First-principles data

HSEsol predicts that rhombohedral InSbSe$_2$Te (space group R3m, No. 160) (at the lattice parameters of BiSbSe$_2$Te) has a calculated band gap of 0.75 eV.
DFT-r2SCAN gives rock-salt terbium arsenide (remark: doubtful: the cell isn't fully relaxed) a density of states within about 0.2 eV of the Fermi level of 0.060 states/eV per atom, a spin polarisation near the Fermi level of 62.54 % and a largest spin moment on one atom of 5.829 μB. Experimentally, it has an ordered moment of 7.7 μB (powder, for Tb, neutron diffraction).
DFT-PBEsol gives wurtzite MgTe (space group P63mc) (+3% uniaxial strain along [1-100]) a calculated band gap of 2.28 eV. Experimentally, unstrained MgTe (β, wurtzite, P63mc) has a band gap of 3.49 eV (direct).
DFT-PBEsol predicts that orthorhombic ordered Hf$_{0.25}$Zr$_{0.25}$Ti$_{0.5}$O$_2$ (space group Cmm2, No. 35) (ε_[100] = +1%, uniaxial) has a lowest optical phonon at the zone centre (negative if imaginary) of -65.80 cm⁻¹.
SevenNet-l3i5 (machine-learned potential) predicts that trigonal CoRu$_2$Si$_6$ (space group P$\bar{3}$m1, No. 164) has a lowest optical phonon at the zone centre (negative if imaginary) of 101.4 cm⁻¹.
DFT-PBE predicts that CuAl5 (space group Pmmn) (at 4.5 GPa) has a density of states within about 0.4 eV of the Fermi level of 0.389 states/eV per atom.
DFT (LDA) predicts that a free-standing 2D crystal of Br$_2$CoS$_2$V (+2.25% in-plane biaxial strain) has a net moment of 0.33 μB per atom.
DFT-PBE gives Hf2Nb (space group P-3m1) (at 2 GPa) a lattice constant a of 3.197 Å, a lattice constant c of 14.19 Å, a density of 11.90 g/cm³, a mean distance to the nearest neighbour of 2.928 Å, a shortest distance from Hf to its first shell of neighbours of 2.967 Å and a longest distance from Hf to its first shell of neighbours of 3.197 Å.